Calculated properties

When a neutral O interstitial in LiOH (P4/nmm) (48-atom cell) is calculated with HSE06+D3(BJ), the theoretical widest gap near the Fermi level is 5.763 eV and the theoretical gap between filled and empty levels is 5.763 eV.

Experimentally, undoped MgO (Fm-3m) has a band gap of 7.77 eV (reflectance). We ran DFT-PBEsol on a Pt-for-Mg substitution in MgO (site fraction 1/27) (remark: doubtful) and found that its theoretical widest gap near the Fermi level is 1.337 eV.